Crystal	Space group	Case	Functional	Result	measured
Lu2MgSe4	Fd-3m	-	r2SCAN meta-GGA	mean atomic volume 26.9 Å3/atom	-
Tb11Ni4In9	Cmmm, #65	(110) facet, NSP calculation	r2SCAN meta-GGA	WF 3.35 eV	-
MnZnGe	P4/nmm, #129	(001) facet, slab: large	learned potential, on a structure that it relaxed and DFT didn't	H adsorption energy from a machine-learned potential (geometry optimized with that potential, not DFT) -0.07 eV; N adsorption energy from a machine-learned potential (geometry optimized with that potential, not DFT) 1.12 eV; ΔΔE_ads(H − N) with both relaxation and energies from a machine-learning interatomic potential and no DFT relaxation -1.181 eV	-
cubic spinel zinc indate	-	-	HSEsol	computed Eg^dir 3.01 eV; density 6.89 g/cm³; E_compound − E_competing phases 32 meV/atom	-
titanium disulfide (TiS2)	R-3m, #166	-	r2SCAN+rVV10	formation energy -1.50 eV/atom	TiS2 (P-3m1): formation enthalpy -407 kJ/mol (powder, thermochemical tables of Kubaschewski et al.)
RuSi2	Cmce, #64	-	r2SCAN+rVV10	elongation of the equilibrium morphology 1.05; flatness of the equilibrium crystal shape 1.04; largest {hkl} Wulff area fraction 38 %; weighted surface energy of the Wulff shape 2.007 J/m2; formation energy of a 5-nanometer particle -0.344 eV/atom; Wulff crystal sphericity 0.91	-
V2RuGe	F-43m	(111) surface	r2SCAN meta-GGA	surface energy per unit area 2.06 J/m2	-
Ti5Sb3	P63/mcm, #193	-	r2SCAN meta-GGA	mean formation energy of a set of vacancies 1.02 eV	-
Ba2Hf7O16	R-3, #148	-	r2SCAN meta-GGA	formation energy -3.73 eV/atom	-
Y4AgSe3	R-3m, #166	-	r2SCAN+rVV10	shear elastic modulus 40 GPa; modulus of elasticity in tension 103 GPa	-
WSi15F64	P-43m, #215	(111) facet	r2SCAN+rVV10	surface energy per unit area 0.13 J/m2	-
strontium selenite (SrSeO3)	P21/m, #11	(10-1) facet	r2SCAN meta-GGA	surface energy per unit area 0.41 J/m2	-
TiMoTc	Cmcm, #63	-	r2SCAN+rVV10	formation energy -0.41 eV/atom	-
nickeline (nickel arsenide)	-	-	r2SCAN+rVV10	formation energy -0.31 eV/atom	formation enthalpy -72 kJ/mol, or -0.373 eV/atom (hexagonal, 298 K)
Ba2HfS4	I4/mmm	-	HSE06 hybrid DFT	computed VBM–CBM gap 1.63 eV	-
In3Te2	P4/nmm	-	r2SCAN+rVV10	formation energy -0.26 eV/atom	-